Simulation summary

| formula | space group | case | functional | remark | result | experiment |
|---|---|---|---|---|---|---|
| Li4Sn2S5O | Cm | - | HSE06 | - | energy of formation -1.07 eV per atom | - |
| In$_5$RhSc | P4/mmm | uniaxially strained by +0.5% along [100] | PBEsol | - | volume 21.4 Å³ per atom | - |
| C6H6O7 | P212121 | at 2 GPa | rVV10 | - | volume 8.6 Å³ per atom | C6H6O7 (P212121) at ambient pressure: volume = 9.64 Å³/atom (292 K, diffraction) |
| HgZnCuBSe$_4$ | I$\bar{4}$ | - | rSCAN | doubtful: it includes the strain energy of another functional's geometry | energy of formation -0.35 eV per atom | - |
| NiAs-type TiTe | - | at a pressure of 3 GPa | N12 | - | volume 19.1 Å³ per atom | TiTe (P63/mmc) at ambient pressure: volume = 20.34 Å³/atom (diffraction) |
| LaFeO3 | R-3c | spins parallel | HSE12s | - | largest spin moment on one atom 4.334 μB | LaFeO3 (Pnma): ordered moment = 4.6 μB (for Fe) |
| AlHBrI | P$\bar{3}$m1 | - | r²SCAN | doubtful: it includes the strain energy of another functional's geometry | energy of formation -0.25 eV per atom | - |
| Mn3Fe7Co2Pd2 | P4mm | on the lattice of Mn3Fe7Pt2Pd2 | r²SCAN | - | net moment 2.47 μB per atom | - |
| Ni$_2$Cu$_2$LiLa | P$\bar{3}$m1 | - | PET-OMat-S (machine-learned potential) | - | energy of formation -0.12 eV per atom | - |
| Al$_2$NP | R3m | at a pressure of 2 GPa | PET-OMat-S (machine-learned potential) | - | volume 14.9 Å³ per atom | - |
| CuFeTa$_2$ | P4/mmm | at the lattice parameters of Hf$_2$FeCu | PBEsol | - | net moment 0.25 μB per atom | - |
| Ni$_4$Co$_5$Ir | P3m1 | at a pressure of 7.5 GPa | PBEsol | - | calculated band gap 0.00 eV | - |
| Ir$_2$Fe | C2/m | parallel spin configuration | TM | - | calculated band gap 0.00 eV | - |
| Ta6V2Au | Immm | - | HSE06 | - | energy of formation -0.05 eV per atom | - |
| C$_6$H$_8$Cl$_2$N$_2$Pd | P2/c | - | LAK | - | hole mass (harmonic mean over directions) 1.176 m_e | - |
| ThCuPO | P4/nmm | - | HSE06 | doubtful: it includes the strain energy of another functional's geometry | energy of formation -2.15 eV per atom | - |
| CuPt | C2 | at the lattice parameters of NiCu | PBEsol | - | density of states within about 0.2 eV of the Fermi level 0.551 states/eV per atom | - |
| WRhPtPd | P4mm | - | PET-OMat-S (machine-learned potential) | - | bulk modulus 219 GPa | - |
| InBN$_2$ | P$\bar{3}$m1 | - | PET-OMat-S (machine-learned potential) | - | volume 13.6 Å³ per atom | - |
| Al$_2$MgTe$_4$ | Ama2 | - | MACE-MPA-0 (machine-learned potential) | - | bulk modulus 29 GPa | - |
| Sn$_2$TiS$_3$Se$_3$ | R3 | uniaxially strained by -1% along [11$\bar{2}$0] | PET-OMat-S+D3(BJ) (machine-learned potential) | - | energy relative to the unstrained cell 0.595 meV/atom; uniaxial stress, positive in tension -0.866 GPa | - |
| Mo$_{13}$Nb$_3$ | Amm2 | at a pressure of 10 GPa | r²SCAN | - | volume 15.4 Å³ per atom | - |
| Pt$_6$Rh$_2$CoSc$_3$ | C2/m | (001) biaxial strain, ε$_∥$ = -3.6%, ε$_⊥$ = 0 | PBEsol+DMFT | - | largest lasting moment of a d shell in the paramagnet 1.176 μB; largest instantaneous moment of a d shell 1.705 μB; mass enhancement of the quasiparticles 1.694 | - |
| VMg$_2$O$_3$ | Immm | - | r²SCAN | - | lattice constant a 2.955 Å; lattice constant b 4.250 Å; lattice constant c 9.055 Å; density 4.308 g/cm³; mean distance to the nearest neighbour 2.085 Å | - |
| Co$_2$PdCuO$_4$ | P2/m | - | r²SCAN | doubtful | refractive index at 589 nm 2.963 | - |
| AlAg$_2$NaH$_6$ | Fm$\bar{3}$m | - | r2SCANh | - | calculated band gap 1.61 eV | - |
| OsP$_4$ | C222$_1$ | - | WC | - | mean electron mass 0.33 electron masses | - |
| NbFePb$_2$O$_6$ | Fm$\bar{3}$m | uniaxially strained by +1.6% along [110] | PBEsol | not the ground state | spin polarisation near the Fermi level 0.72 %; largest spin moment on one atom 3.882 μB; energy relative to the unstrained cell 1.489 meV/atom; uniaxial stress, positive in tension 2.646 GPa | unstrained PbFe0.5Nb0.5O3 (alloy, rhombohedral perovskite, R3): ordered moment = 2.55 μB (polycrystal, for Fe, 4.2 K, neutron diffraction) |
| Ni$_3$Co$_4$Ru | Pmm2 | - | PBEsol+DMFT | - | largest lasting moment of a d shell in the paramagnet 1.102 μB; largest instantaneous moment of a d shell 1.697 μB; mass enhancement of the quasiparticles 2.203 | - |
| hcp Ru | P6$_3$/mmc | (0001) biaxial strain, ε$_∥$ = +1.6%, ε$_⊥$ = 0 | GFN1-xTB (tight binding) | - | lowest optical phonon at the zone centre (negative if imaginary) 149.5 cm⁻¹ | - |
| cubic Laves phase Co$_2$Ta | - | - | r²SCAN | - | volume 12.8 Å³ per atom | volume = 12.59 Å³/atom (diffraction) |
| Gd2S3-type Sc$_2$O$_3$ | - | - | PBEsol | - | energy of formation -3.51 eV per atom | Sc2O3 (Ia-3): formation enthalpy = -1870 kJ/mol |